Crystal	Symmetry	System	Functional	Remark	Result	experiment
MoSn3S8	R-3m	-	rev-vdW-DF2	doubtful: it includes the strain energy of another functional's geometry	enthalpy of formation -0.49 eV per atom	-
AlCuN<sub>2</sub>Rb	P-4m2, no. 115	-	PBEsol	-	unit-cell parameter a 3.641 Å; unit-cell parameter c 6.231 Å; theoretical density 4.100 g/cm3; mean nearest-neighbor separation 2.171 Å; min. Cu–1NN distance 1.965 Å; first-shell Cu bond distance (max.) 1.965 Å	-
LiNaPd<sub>6</sub>	C2/m, no. 12	biaxially strained by -2% in the (001) plane	r2SCAN	-	unit-cell parameter a 8.689 Å; b-axis length 3.807 Å; unit-cell parameter c 7.947 Å; theoretical density 9.367 g/cm3; mean nearest-neighbor separation 2.705 Å; min. Li–1NN distance 2.690 Å	-
AlGaNP	R3m, no. 160	pressurized to 2.5 GPa	PET-MAD-S 1.6 (machine-learned potential)	-	volume per atom 15.1 A^3/atom	-
CrN<sub>2</sub>Ta	R-3m, no. 166	-	revPBE	-	net magnetic moment μ 0.47 Bohr magnetons per atom	-
L10 PdZn	P4/mmm, no. 123	-	PBEsol	-	density of electronic states g(E) within roughly 0.2 eV on either side of the Fermi level 0.214 states/eV per atom; mean Fermi speed 10.88 10⁵ m/s	-
CdO<sub>2</sub>Zn	P3m1, no. 156	-	PBE+D3(BJ)	doubtful: the gap is so narrow that the bands may be crossed or inverted	theoretical E<sub>g</sub> (direct) 0.035 eV	-
NbO<sub>9</sub>Sr<sub>3</sub>Zr<sub>2</sub>	P-3m1, no. 164	ε_[11-20] = +1.5%, uniaxial	PET-OMat-S (machine-learned potential)	-	volume per atom 14.3 A^3/atom	-
O<sub>8</sub>Si<sub>3</sub>Sn	C2, no. 5	-	r2SCAN+rVV10	-	effective mass of electrons 0.71 mₑ	-
SnTe<sub>4</sub>W	P2/m, no. 10	-	rev-vdW-DF2	-	theoretical density 7.712 g/cm3; mean nearest-neighbor separation 2.774 Å; unit-cell parameter a 6.210 Å; b-axis length 3.715 Å; unit-cell parameter c 7.620 Å; β (conventional cell) 95.29 degrees	-
AlSc2N3	P-3m1	-	PBEsol	-	theoretical density 4.296 g/cm3; mean nearest-neighbor separation 2.155 Å; unit-cell parameter a 3.078 Å; unit-cell parameter c 7.485 Å; Al-site bond length averaged over the 6 nearest neighbours 2.103 Å	-
cubic Laves phase Al<sub>2</sub>La	-	-	PET-MAD-S 1.6 (machine-learned potential)	-	lowest ω<sub>opt</sub>(Γ) (< 0 if imaginary) 84.12 cm-1	-
Al<sub>8</sub>Cu<sub>2</sub>IrPt	C222, no. 21	-	PBEsol	doubtful: it includes the strain energy of another functional's geometry	enthalpy of formation -0.43 eV per atom	-
cubic FeSbV	-	fixed NbFeSb cell	LDA (VWN)	doubtful: the gap is so narrow that the bands may be inverted	harmonic mean of the directional hole effective masses 1.149 mₑ	-
AlGaN<sub>2</sub>	P3m1, no. 156	+3.6% strain along [1-100], no Poisson relaxation	HSE06@PBE	-	theoretical E<sub>g</sub> (direct) 3.530 eV	-
BBe<sub>2</sub>CsF<sub>2</sub>O<sub>3</sub>	R32, no. 155	pressurized to 5 GPa	PBEsol+D3	-	theoretical E<sub>g</sub> (direct) 6.764 eV	BBe2CsF2O3 (R32) at ambient pressure: optical gap 8.23 eV (UV absorption edge)
zinc-blende BP	-	-	r2SCAN	without LO-TO splitting	highest optical phonon frequency at Γ 818 cm-1	highest zone-centre phonon 794 cm⁻¹ (zinc blende, 300 K, Raman scattering)
LuAgZnP2	P3m1	-	PET-MAD-S 1.6 (machine-learned potential)	without LO-TO splitting	highest optical phonon frequency at Γ 307 cm-1	-
beta1-NiZn	P4/mmm, no. 123	-	PBEsol	-	theoretical density 8.971 g/cm3; mean nearest-neighbor separation 2.482 Å; unit-cell parameter a 2.669 Å; unit-cell parameter c 3.225 Å; Ni-site bond length averaged over the 12 nearest neighbours 2.544 Å	a = 2.747, c = 3.178 Å (tetragonally distorted CsCl type)
GeNbSiTi	Pmm2, no. 25	-	PBE	-	density of electronic states g(E) within roughly 0.2 eV on either side of the Fermi level 0.545 states/eV per atom	-
MgO<sub>4</sub>Zn<sub>3</sub>	P3m1, no. 156	biaxially strained by +1.2% in the (0001) plane	PBEsol	-	volume per atom 12.0 A^3/atom	-
Ge<sub>2</sub>Si<sub>3</sub>	C2/m, no. 12	-	Tersoff (force field)	without LO-TO splitting	highest optical phonon frequency at Γ 525 cm-1	-
HfTiSi2	Pmc21	-	CHGNet 0.3.0 (machine-learned potential)	-	volume per atom 16.2 A^3/atom	-
Hf2SnSiO8	Pm	-	HSE06@PBE	-	theoretical E<sub>g</sub> (direct) 4.659 eV	-